DFT results

BaPdP (P63/mmc) was studied in DFT-r2SCAN, where its phonon contribution to the basal-plane electrical resistivity at room temperature equals 22.37 micro-ohm cm, its electron-phonon coupling constant λ equals 0.490 and its electronic MFP λ_e (T = 300 K) equals 5.830 nm.

Within DFT-r2SCAN, SnV₄B₂Se (P-6m2) (in the unit cell of V₄SnC₂Se) is found to have a phonon contribution to the basal-plane electrical resistivity at room temperature of 24.39 micro-ohm cm, a phonon-limited electrical resistivity ρ_c at room temperature of 45.92 micro-ohm cm, an electron-phonon coupling constant λ of 0.297 and an electronic MFP λ_e (T = 300 K) of 5.960 nm.

Within DFT-r2SCAN, RuNbC (P3m1) (remark: doubtful) is found to have a phonon contribution to the basal-plane electrical resistivity at room temperature of 109.6 micro-ohm cm, a phonon-limited electrical resistivity ρ_c at room temperature of 69.39 micro-ohm cm, an electron-phonon coupling constant λ of 2.078 and an electronic MFP λ_e (T = 300 K) of 0.949 nm.

MoN (P6₃/mmc) (-0.75% [0001] uniaxial strain) was studied in DFT-PBEsol, where its phonon contribution to the basal-plane electrical resistivity at room temperature equals 11.15 micro-ohm cm, its phonon-limited electrical resistivity ρ_c at room temperature equals 44.20 micro-ohm cm, its electron-phonon coupling constant λ equals 0.638 and its electronic MFP λ_e (T = 300 K) equals 5.427 nm.

AgPdV₂S₄ (P-3m1) was studied in DFT-PBEsol (remark: doubtful), where its phonon contribution to the basal-plane electrical resistivity at room temperature equals 50.98 micro-ohm cm, its phonon-limited electrical resistivity ρ_c at room temperature equals 553.0 micro-ohm cm, its electron-phonon coupling constant λ equals 0.238 and its electronic MFP λ_e (T = 300 K) equals 4.808 nm.

AgCu₂Mo (P4/mmm) was studied in DFT-r2SCAN, where its phonon contribution to the basal-plane electrical resistivity at room temperature equals 10.94 micro-ohm cm, its phonon-limited electrical resistivity ρ_c at room temperature equals 25.45 micro-ohm cm, its electron-phonon coupling constant λ equals 0.420 and its electronic MFP λ_e (T = 300 K) equals 9.040 nm.

LaAgCuAl3 (P-6m2) (on the lattice of LaAgCuZn3) was studied in DFT-r2SCAN, where its phonon contribution to the basal-plane electrical resistivity at room temperature equals 14.08 micro-ohm cm, its phonon-limited electrical resistivity ρ_c at room temperature equals 16.90 micro-ohm cm, its electron-phonon coupling constant λ equals 0.243 and its electronic MFP λ_e (T = 300 K) equals 14.16 nm.

AgPd₃ (I4/mmm) was studied in DFT-r2SCAN, where its phonon contribution to the basal-plane electrical resistivity at room temperature equals 12.23 micro-ohm cm, its phonon-limited electrical resistivity ρ_c at room temperature equals 23.87 micro-ohm cm, its electron-phonon coupling constant λ equals 0.438 and its electronic MFP λ_e (T = 300 K) equals 12.70 nm.

AgMoHf₂ (P4/mmm) was studied in DFT-r2SCAN, where its phonon contribution to the basal-plane electrical resistivity at room temperature equals 23.97 micro-ohm cm, its phonon-limited electrical resistivity ρ_c at room temperature equals 18.08 micro-ohm cm, its electron-phonon coupling constant λ equals 0.451 and its electronic MFP λ_e (T = 300 K) equals 5.578 nm.

Pt₂IrNb₃ (P4/mmm) was studied in DFT-r2SCAN, where its phonon contribution to the basal-plane electrical resistivity at room temperature equals 14.32 micro-ohm cm, its phonon-limited electrical resistivity ρ_c at room temperature equals 23.09 micro-ohm cm, its electron-phonon coupling constant λ equals 0.581 and its electronic MFP λ_e (T = 300 K) equals 6.864 nm.

Zn₃CuAgLa (P-6m2) was studied in DFT-r2SCAN, where its phonon contribution to the basal-plane electrical resistivity at room temperature equals 23.68 micro-ohm cm, its phonon-limited electrical resistivity ρ_c at room temperature equals 19.05 micro-ohm cm, its electron-phonon coupling constant λ equals 0.496 and its electronic MFP λ_e (T = 300 K) equals 6.241 nm.

Within DFT-r2SCAN, MoZr₄ (I4/m) (in the unit cell of Ti₄Mo) is found to have a phonon contribution to the basal-plane electrical resistivity at room temperature of 38.96 micro-ohm cm, a phonon-limited electrical resistivity ρ_c at room temperature of 29.78 micro-ohm cm, an electron-phonon coupling constant λ of 1.189 and an electronic MFP λ_e (T = 300 K) of 2.278 nm.

Al₃ZnSr₃Si₂ (P-62m) was studied in DFT-r2SCAN, where its phonon contribution to the basal-plane electrical resistivity at room temperature equals 137.3 micro-ohm cm, its phonon-limited electrical resistivity ρ_c at room temperature equals 71.37 micro-ohm cm, its electron-phonon coupling constant λ equals 1.066 and its electronic MFP λ_e (T = 300 K) equals 3.431 nm.

Within DFT-r2SCAN, Mg2ScAu (P4mm) is found to have a phonon contribution to the basal-plane electrical resistivity at room temperature of 17.41 micro-ohm cm, a phonon-limited electrical resistivity ρ_c at room temperature of 16.71 micro-ohm cm, an electron-phonon coupling constant λ of 0.324 and an electronic MFP λ_e (T = 300 K) of 8.638 nm.

Within DFT-r2SCAN, RuCu2 (I4/mmm) is found to have a phonon contribution to the basal-plane electrical resistivity at room temperature of 15.28 micro-ohm cm, a phonon-limited electrical resistivity ρ_c at room temperature of 43.26 micro-ohm cm, an electron-phonon coupling constant λ of 1.065 and an electronic MFP λ_e (T = 300 K) of 5.154 nm.

Ta3Mo5 (P4mm) was studied in DFT-r2SCAN, where its phonon contribution to the basal-plane electrical resistivity at room temperature equals 5.691 micro-ohm cm, its phonon-limited electrical resistivity ρ_c at room temperature equals 10.46 micro-ohm cm, its electron-phonon coupling constant λ equals 0.232 and its electronic MFP λ_e (T = 300 K) equals 16.42 nm.

Within DFT-r2SCAN, PdV₂ (P4/nmm) is found to have a phonon contribution to the basal-plane electrical resistivity at room temperature of 19.39 micro-ohm cm, a phonon-limited electrical resistivity ρ_c at room temperature of 68.19 micro-ohm cm, an electron-phonon coupling constant λ of 0.581 and an electronic MFP λ_e (T = 300 K) of 4.684 nm.

Within DFT-r2SCAN, Mo4SnGeC2 (P-6m2) (on the lattice of Mo4AlGeC2) is found to have a phonon contribution to the basal-plane electrical resistivity at room temperature of 32.76 micro-ohm cm, a phonon-limited electrical resistivity ρ_c at room temperature of 146.4 micro-ohm cm, an electron-phonon coupling constant λ of 0.849 and an electronic MFP λ_e (T = 300 K) of 2.717 nm.

Within DFT-PBEsol, AlZn₂Sc₃Mg₃ (P-62m) (in the unit cell of Mg₃Y₃Zn₂Al) is found to have a phonon contribution to the basal-plane electrical resistivity at room temperature of 111.4 micro-ohm cm, a phonon-limited electrical resistivity ρ_c at room temperature of 28.89 micro-ohm cm, an electron-phonon coupling constant λ of 0.401 and an electronic MFP λ_e (T = 300 K) of 3.827 nm.

SrIrAl4Si2 (P4/mmm) (on the lattice of CaIrAl4Si2) was studied in DFT-PBEsol, where its phonon contribution to the basal-plane electrical resistivity at room temperature equals 22.94 micro-ohm cm, its phonon-limited electrical resistivity ρ_c at room temperature equals 39.58 micro-ohm cm, its electron-phonon coupling constant λ equals 0.239 and its electronic MFP λ_e (T = 300 K) equals 13.76 nm.

Ti₆GeSi₂ (P-62m) was studied in DFT-PBEsol, where its phonon contribution to the basal-plane electrical resistivity at room temperature equals 92.74 micro-ohm cm, its phonon-limited electrical resistivity ρ_c at room temperature equals 17.90 micro-ohm cm, its electron-phonon coupling constant λ equals 0.282 and its electronic MFP λ_e (T = 300 K) equals 5.963 nm.

Within DFT-r2SCAN, Ni₂RuW (I-4m2) is found to have a phonon contribution to the basal-plane electrical resistivity at room temperature of 21.94 micro-ohm cm, a phonon-limited electrical resistivity ρ_c at room temperature of 15.66 micro-ohm cm, an electron-phonon coupling constant λ of 0.325 and an electronic MFP λ_e (T = 300 K) of 6.023 nm.

Within DFT-PBEsol, NiNbAs (P-62m) (in the unit cell of MoNiAs) is found to have a phonon contribution to the basal-plane electrical resistivity at room temperature of 53.31 micro-ohm cm, a phonon-limited electrical resistivity ρ_c at room temperature of 38.94 micro-ohm cm, an electron-phonon coupling constant λ of 0.374 and an electronic MFP λ_e (T = 300 K) of 4.344 nm.

Ru5RhAl6 (P4/mmm) was studied in DFT-r2SCAN, where its phonon contribution to the basal-plane electrical resistivity at room temperature equals 8.009 micro-ohm cm, its phonon-limited electrical resistivity ρ_c at room temperature equals 12.57 micro-ohm cm, its electron-phonon coupling constant λ equals 0.359 and its electronic MFP λ_e (T = 300 K) equals 9.164 nm.

rock-salt HfN (Fm-3m) (-0.8% [111] uniaxial strain) was studied in DFT-PBEsol, where its phonon contribution to the basal-plane electrical resistivity at room temperature equals 10.92 micro-ohm cm, its phonon-limited electrical resistivity ρ_c at room temperature equals 11.00 micro-ohm cm, its electron-phonon coupling constant λ equals 0.710 and its electronic MFP λ_e (T = 300 K) equals 6.107 nm. Measurements on unstrained HfN (cubic, Fm-3m) find a resistivity of 33 μΩ cm (298 K). Measurements on unstrained HfN (fcc, Fm-3m) find a resistivity of 33 μΩ cm.

ZnMgSrSi₂ (I-4m2) (in the unit cell of SrAgZnSi₂) was studied in DFT-PBEsol, where its phonon contribution to the basal-plane electrical resistivity at room temperature equals 32.27 micro-ohm cm, its phonon-limited electrical resistivity ρ_c at room temperature equals 33.27 micro-ohm cm, its electron-phonon coupling constant λ equals 0.285 and its electronic MFP λ_e (T = 300 K) equals 9.758 nm.

Within DFT-r2SCAN, CaTiGa (P4/nmm) (on the lattice of CaScGa) is found to have a phonon contribution to the basal-plane electrical resistivity at room temperature of 36.26 micro-ohm cm, a phonon-limited electrical resistivity ρ_c at room temperature of 75.24 micro-ohm cm, an electron-phonon coupling constant λ of 0.196 and an electronic MFP λ_e (T = 300 K) of 7.124 nm.

Within DFT-r2SCAN, PdIr₂Si₂ (P4/mbm) is found to have a phonon contribution to the basal-plane electrical resistivity at room temperature of 25.96 micro-ohm cm, a phonon-limited electrical resistivity ρ_c at room temperature of 15.68 micro-ohm cm, an electron-phonon coupling constant λ of 0.449 and an electronic MFP λ_e (T = 300 K) of 7.658 nm.

Within DFT-r2SCAN, WMo (P42/mmc) is found to have a phonon contribution to the basal-plane electrical resistivity at room temperature of 16.83 micro-ohm cm, a phonon-limited electrical resistivity ρ_c at room temperature of 16.41 micro-ohm cm, an electron-phonon coupling constant λ of 0.307 and an electronic MFP λ_e (T = 300 K) of 9.081 nm.

V3Si (P4/mmm) was studied in DFT-r2SCAN, where its phonon contribution to the basal-plane electrical resistivity at room temperature equals 42.02 micro-ohm cm, its phonon-limited electrical resistivity ρ_c at room temperature equals 35.01 micro-ohm cm, its electron-phonon coupling constant λ equals 0.528 and its electronic MFP λ_e (T = 300 K) equals 3.196 nm. As measured, V3Si (A15, Pm-3n) has a resistivity of 75 μΩ cm (single crystal, 300 K) and an electron–phonon coupling constant of 0.86. As measured, V3Si (Pm-3n) has a resistivity of 70 μΩ cm (295 K, approximate value).

Zr₃Ta₂HfN₆ (P-6m2) (in the unit cell of HfTa₂Nb₃N₆) was studied in DFT-PBEsol, where its phonon contribution to the basal-plane electrical resistivity at room temperature equals 34.27 micro-ohm cm, its electron-phonon coupling constant λ equals 0.442 and its electronic MFP λ_e (T = 300 K) equals 5.756 nm.

ZrHfGe₂ (R-3m) (in the unit cell of HfTiGe₂) was studied in DFT-PBEsol, where its phonon contribution to the basal-plane electrical resistivity at room temperature equals 32.44 micro-ohm cm, its phonon-limited electrical resistivity ρ_c at room temperature equals 24.69 micro-ohm cm, its electron-phonon coupling constant λ equals 0.224 and its electronic MFP λ_e (T = 300 K) equals 12.52 nm.